DFT results

In the lab, CrSi2 (P6222) shows a smallest direct gap of 0.67 eV (optical absorption). When C40 CrSi2 in P6222 is calculated with hybrid DFT (HSE06), the calculated minimum direct band gap is 1.471 eV.
We ran HSE06@PBE on a 2D form of ZnSnBr6 in R3, No. 146 (number of layers: 3) and found that its calculated minimum direct band gap is 2.990 eV.
We ran DFT-PBE on a neutral tellurium-site vacancy (site 3 of 3) in WMoSTe3 in P3m1, No. 156 (relative to the pure elements, supercell of 24 atoms) (remark: doubtful: it includes the strain energy of another functional's geometry) and found that its E_form is 2.46 eV.
We ran MACE-MPA-0+D3(BJ) (machine-learned potential) on La3YO4I4 in I4mm, No. 107 and found that its atomic volume is 25.0 Å^3/atom.
We ran DFT (r2SCAN) on the (001) B20 CoGe surface in P213, No. 198 (9.3-Å-thick slab) and found that its average nearest-neighbor distance ⟨d_NN⟩ is 2.344 Å, its slab thickness between the outermost nuclei is 7.952 Å and its minimum nearest-neighbour distance is 2.322 Å.
When the (001) surface of ZrSi2 in Cmcm (9.1 Å film) is calculated with DFT-PBEsol (remark: doubtful), the DOS near E_F (about ±0.2 eV) is 0.322 states/eV per atom.
When a 2D form of MoAsBr in R3m, No. 160 (number of layers: 4) is calculated with PBE+D3(BJ), the cleavage energy is 0.96 J/m^2.
When a neutral Al vacancy in BiFe2AlO6 in R3 (40-atom cell) is calculated with DFT-PBE, the mean outward relaxation of the nearest neighbours around the defect is 0.294 Å and the largest atomic shift in the host crystal is 0.449 Å.
We ran HSE03 on GeSb2Se4 in R3m and found that its calculated VBM–CBM gap is 0.39 eV.
When a neutral indium-on-aluminum antisite defect (next to 3 N and 1 P) in In3Al3N4P2 in P3m1, No. 156 (cell size N_atoms = 36) is calculated with DFT (r2SCAN), the DOS near E_F (about ±0.4 eV) is 0.073 states/eV per atom.
We ran DFT (LDA) on a 2D form of SnF4 in I4/mmm, No. 139 (number of layers: 2) and found that its CBM depth below vacuum is 7.24 eV.
When the (110) surface of Pb2SSe in P4/mmm (9.0 Å film) is calculated with DFT-PBEsol, the surface energy σ is 0.29 J/m^2.
When PtTe in R-3m, No. 166 is calculated with rev-vdW-DF2, the DOS near E_F (about ±0.4 eV) is 0.508 states/eV per atom.
We ran HSE03 on a 2D form of BiSbSe2Te and found that its ionization potential is 5.83 eV.
We ran rigid-ion Morse (force field) on Ba4ZrTiSn2O12 in I4/mmm, No. 139 and found that its Hill shear modulus is 91.87 GPa, its modulus of elasticity (Hill average) is 231.6 GPa, its highest phonon frequency at q = 0 for the cell used in the calculation is 825.8 cm-1 and its mixing enthalpy with respect to P4/mmm Ba2TiSnO6 and P4/mmm Ba2ZrSnO6 is -4.483 meV atom⁻¹.
We ran PET-OMat-S (machine-learned potential) on ZnCd3Se4 in P-43m, No. 215 and found that its E_form is -0.64 eV/atom.
When the (001) NaCl-type ScSb surface (8.8-Å-thick slab) is calculated with DFT-PBE, the average nearest-neighbor distance ⟨d_NN⟩ is 2.887 Å, the slab thickness between the outermost nuclei is 6.103 Å and the minimum nearest-neighbour distance is 2.830 Å.
In experiments on Au (Fm-3m), the volume is 16.88 Å³/atom (293 K, diffraction). When 4H-Au is calculated with DFT-PBEsol, the atomic volume is 17.0 Å^3/atom.
When InGa5AsP2Sb3 in Cm, No. 8 is calculated with SevenNet-l3i5 (machine-learned potential), the Hill shear modulus is 26.19 GPa, the modulus of elasticity (Hill average) is 66.74 GPa, the highest phonon frequency at q = 0 for the cell used in the calculation is 331.1 cm-1 and the mixing enthalpy with respect to Cm InGa5As3Sb3 and Cm InGa5P3Sb3 is -3.034 meV atom⁻¹.
When the (11-20) surface of CoCu in P-6m2 (12.3 Å film) is calculated with DFT-PBEsol, the surface energy σ is 2.30 J/m^2.
We ran DFT (r2SCAN) on N substituting for O (6-fold site) in Sr2NiWO6 in I4/m (16.7% N) and found that its lattice constant a is 5.571 Å, its length of lattice vector c is 7.672 Å, its ⟨d_NN⟩ (dopant site, 2-fold coordination) is 1.847 Å and its change in average atomic volume is -3.035 %.
We ran MACE-MPA-0 (machine-learned potential) on a zinc substitutional on gallium (next to 4 As) in InGaPAs in P3m1, No. 156 (1 out of 9) and found that its substitution energy is 0.32 eV.
Experimentally, bulk InTe (I4/mcm) has a band gap of 0.22 eV (polycrystal, optical absorption). When the (110) InTe surface in C2/m, No. 12 (16.6-Å-thick slab) is calculated with hybrid DFT (HSE06), the calculated minimum direct band gap is 0.948 eV.
We ran rigid-ion Morse (force field) on the (11-20) surface of Mg2ZnO3 in P-3m1 (9.0 Å film) and found that its surface energy σ is 1.98 J/m^2.